| crystal | symmetry | theory | remark | top optical phonon [cm⁻¹] | experimental value |
|---|---|---|---|---|---|
| vacancy-ordered double perovskite cesium tin(IV) chloride | Fm3̄m, #225 | r2SCAN+rVV10 | without LO-TO splitting | 302 | highest zone-centre phonon 308 cm⁻¹ (vacancy-ordered double perovskite, powder, Raman spectroscopy) |
| Ca₃AlP₃ | Cmce, #64 | r²SCAN | without LO-TO splitting | 437 | - |
| Cu2FeCrO4 | P-3m1 | r2SCAN+U | without LO-TO splitting | 738 | - |
| CaInMo₂O₈ | I4̄, #82 | r2SCAN+U | without LO-TO splitting | 871 | - |
| CaRuO3 | Pnma | r²SCAN | without LO-TO splitting | 616 | - |
| Li₆AsS₅I | Cc, #9 | r²SCAN | without LO-TO splitting | 490 | - |
| NaTiVS₄ | Cm, #8 | r²SCAN | without LO-TO splitting | 400 | - |
| Na2(NH3)3BC3N3 | Cmc21 | r2SCAN+rVV10 | has imaginary modes; without LO-TO splitting | 3554 | - |
| Ba₃FeNb₂O₉ | C2/m, #12 | r2SCAN+U | without LO-TO splitting | 784 | - |
| Cd₂P₃I | C2/c, #15 | r²SCAN | without LO-TO splitting | 461 | - |
| double perovskite Sr₂ScTaO₆ | P2₁/c, #14 | r²SCAN | without LO-TO splitting | 832 | - |
| manganese(II) tungstate | P2/c, #13 | r2SCAN+U | without LO-TO splitting | 872 | highest zone-centre phonon 885 cm⁻¹ (Raman and IR spectroscopy) |